Computed values

Within DFT-PBEsol, SrCuTaS4 (P21/m) is found to have a bulk modulus of 19 GPa.

Within WC, CoAg3Ti2Al2 (C222) is found to have a density of states N(E) averaged over approximately EF ± 0.4 eV of 0.666 states/eV per atom.

Within HLE16, Rb3Mn2Br7 (100) (I4/mmm) (7.9 Å film) (remark: not the ground state) is found to have an electron affinity χ of 4.34 eV.

corundum-type titanium(III) oxide (R-3c) was studied in DFT-r2SCAN, where its cell volume per atom equals 10.4 Å^3/atom. When it is measured, the volume is 10.53 Å³/atom (diffraction).

Within DFT-PBEsol, a neutral Fe vacancy (V_{Fe}) in Ti4FeZn (P4/mmm) (24-atom cell, from the pure elements) is found to have a formation energy E_f of 1.71 eV.

Within rev-vdW-DF2, a neutral H interstitial (H_{i}) in CaNbSi2O7 (C2) (33-atom cell) is found to have a density of states N(E) averaged over approximately EF ± 0.4 eV of 0.501 states/eV per atom.

Cd4Hg2S3Se3 (Pmm2) was studied in DFT-r2SCAN, where its a equals 4.267 angstrom, its unit-cell parameter b equals 4.268 angstrom and its c-axis length equals 17.98 angstrom.

Within DFT-PBEsol, Cl substituting for As in MgGeAs2 (I-42d) (1 in 16) (remark: doubtful: the moment doesn't fit the electron count, so bands are partly filled on this k-mesh) is found to have a net magnetic moment of the simulation cell (spin only) of 1.698 Bohr magnetons and a maximum site-projected spin moment of 0.185 Bohr magnetons.

In6Al2N4As3P (Cm) was studied in DFT-r2SCAN, where its computed band-gap energy equals 0.00 eV.

A neutral Cl vacancy (V_{Cl}) in InCdTiCl6 (P312) (27-atom cell) was studied in DFT-HSE06 (remark: doubtful), where its computed maximum gap around the Fermi energy equals 1.659 eV.

Within DFT-PBEsol, NaYTl2Cl6 (R-3) is found to have a lowest q = 0 optical phonon frequency ν_opt (minus sign if imaginary) of 31.35 cm^-1.

Within DFT-PBEsol, a Bi substitutional on In (Bi_{In}) in antiperovskite Ti3InN (1 in 8) (remark: doubtful: the moment doesn't fit the electron count, so bands are partly filled on this k-mesh) is found to have a net magnetic moment of the simulation cell (spin only) of 0.577 Bohr magnetons and a maximum site-projected spin moment of 0.038 Bohr magnetons.